Calculated properties

| crystal | symmetry | method | volume [Å^3/atom] | experiment |
|---|---|---|---|---|
| neodymium oxyhydride | F-43m | r²SCAN+rVV10 | 14.1 | - |
| Ga2InS3 | Pnnm | r²SCAN+rVV10 | 22.8 | - |
| LiSi2As3 | Cmc2_1 | r2SCAN | 21.7 | - |
| Sc3ZrSe4 | Pm-3m | r2SCAN | 20.4 | - |
| Pd2Co | Immm | r2SCAN | 13.9 | - |
| IrNaSe2 | R-3m | r²SCAN+rVV10 | 20.1 | - |
| Sn4InSb7 | P3m1 | r²SCAN+rVV10 | 29.2 | - |
| TaZr3N4 | R-3m | r2SCAN | 11.7 | - |
| K12WO6 | P-3 | r2SCAN | 35.5 | - |
| Ti7HfBa8O24 | I4mm | r2SCAN | 13.1 | - |
| KCsSb | R-3m | r²SCAN+rVV10 | 44.3 | - |
| VCs4Se4 | I4_1/acd | r2SCAN | 38.0 | - |
| WVAgO6 | Cc | r2SCAN | 14.9 | - |
| La2PdO4 | Cmce | r2SCAN | 15.1 | La2PdO4 (I4/mmm): volume 14.82 Å³/atom (diffraction) |
| MgIn4N5 | I-4 | r²SCAN+rVV10 | 15.0 | - |
| LuDyO2S | P3m1 | r2SCAN | 15.8 | - |
| Tl3Rh | P4_2/mnm | r2SCAN | 24.6 | - |
| Ge3Te4 | R-3m | r²SCAN+rVV10 | 27.2 | - |
| SrCsAsO3 | P3 | r2SCAN | 21.0 | - |
| BaAg8 | I4/m | r2SCAN | 23.3 | - |
| LiIn2Pb | P4/mmm | r2SCAN | 24.6 | - |
| WAl6O12 | P-1 | HSE06 | 9.9 | - |
| germanium dioxide | C2/c | r2SCAN | 13.2 | GeO2 (P42/mnm): volume 9.21 Å³/atom (diffraction) |
| Tl2AsP | I-42d | HSE06 | 28.9 | - |